DFT results

At the PBE level, MnFe3Co4P4 (Pm) shows a density of states within about 0.4 eV of the Fermi level of 0.624 states/eV per atom, a spin polarisation near the Fermi level of -43.13 % and a largest spin moment on one atom of 2.462 μB.
At the PBE level, the (110) facet of Fe2 Mo1 Ti1 (P4/mmm) (6.3 Å film) shows a work function of 4.5 eV.
According to PBE, a sheet of Nb1 S4 W1 (Cm) (2 layers) has a density of states within about 0.2 eV of the Fermi level of 0.455 states/eV per atom.
According to PET-OMat-S (machine-learned potential), N substituting for Se in CrNiSe2 (P-3m1) (1 in 18) has a substitution energy of 1.1 eV.
According to PET-OMat-S (machine-learned potential), ordered CrMo0.25W0.75N2 (P-3m1) has a bulk modulus of 280 GPa.
According to HSE06, the (110) facet of rock-salt InN (Fm-3m) (8.2 Å film) has a calculated band gap of 0.0 eV. In the lab, bulk InN (P63mc) shows a band gap of 0.7 eV (photoluminescence).
According to rev-vdW-DF2, Se1 Te1 Ti1 (P3m1) has a density of states within about 0.2 eV of the Fermi level of 0.380 states/eV per atom and a mean Fermi velocity of 3.391 10⁵ m/s.
According to LDA, ordered Zr0.25Ti0.75Si (Pm) has a density of states within about 0.4 eV of the Fermi level of 0.383 states/eV per atom.
According to PBEsol, a N-for-O substitution (N_{O}) in anatase-type ZrO2 (1 in 20) has a net spin moment of the cell of 1 μB and a largest spin moment on one atom of 0.488 μB.
At the rev-vdW-DF2 level, MgCu2-type ZrZn2 shows a density of states within about 0.4 eV of the Fermi level of 0.968 states/eV per atom.
According to PET-OMat-S+D3(BJ) (machine-learned potential), a sheet of Hf1 S1 Se1 (Cm) (1 layer) has a formation energy of -1.4 eV per atom.
According to PBE, a neutral Na vacancy (V_{Na}) in Suzuki phase Na6MnCl8 (30-atom cell) has a net spin moment of the cell of 9 μB and a largest spin moment on one atom of 4.063 μB.
According to PET-OMat-S+D3(BJ) (machine-learned potential), a sheet of Bi1 Sb1 Te3 (P2/m) (1 layer) has a cleavage energy of 0.4 J/m².
According to PBE, a neutral Hf vacancy (4-fold site) in Hf2ZrTiO8 (I-4) (24-atom cell) has a calculated gap between filled and empty levels of 0.000 eV.
At the LDA level, C1 Si1 (C2/m) shows a calculated band gap of 0.4 eV. As measured, C1 Si1 (hexagonal, P63mc) has a band gap of 2.86 eV (single crystal).
According to PBEsol, a neutral Co antisite on the Si site (Co_{Si}) (next to 7 Co, 3 Ge and 3 Si) in ordered CoGe0.5Si0.5 (P2_1) (32-atom cell, from the pure elements) has a formation energy of 2.1 eV.
At the SevenNet-l3i5 (machine-learned potential) level, the (010) facet of Rh1 Ru3 (Pmmn) (8.6 Å film) shows a surface energy of 2.3 J/m².
According to PBE, the (100) facet of Co1 Ni1 Pt1 (P4/nmm) (5.3 Å film) has a magnetic moment of 1.0 μB per atom.
At the vdW-DF-cx level, the (110) facet of B1 NaI (9.1 Å film) shows an ionization energy of 5.8 eV. As measured, NaI (Fm-3m) has an ionisation energy of 7.3 eV (photoemission threshold).
At the MACE-MPA-0 (machine-learned potential) level, the (110) facet of zinc-blende AlSb (8.7 Å film) shows a surface energy of 0.5 J/m².
According to PBEsol, the (001) facet of MoSi2-type Ti2Zn (5.4 Å film) has a surface energy of 2.7 J/m².
At the PBE level, a vanadium-for-Zr substitution in AuBe5-type ZrNi5 (F-43m) (1 in 4) shows a lattice constant a of 6.655 Å, a mean distance from the doped site to its 16 nearest neighbours of 2.733 Å and a change in volume per atom of -2.225 %.
At the vdW-DF-cx level, the (11-20) facet of Cd1 Pb1 S1 Se1 (R3m) (8.2 Å film) shows an electron affinity of 3.5 eV.
At the r2SCAN level, the (001) facet of Mg1 O1 (Fm-3m) (10.5 Å film) shows a surface energy of 1.1 J/m². Experiment gives it a surface energy of 1.15 J/m² ((001) face, extrapolated to 0 K).